First-principles data

NaCl-type SeZn by PBE => volume 19.3 Å^3/atom [experimental value: SeZn (F-43m): volume 22.76 Å³/atom (diffraction)]
Ga$_2$NbTi in Pmmm, #47 by LDA => volume 15.1 Å^3/atom
O$_4$TiZr in I4$_1$/a, #88 by PBEsol => volume 10.6 Å^3/atom
2H-Te$_2$W by rev-vdW-DF2 => volume 25.7 Å^3/atom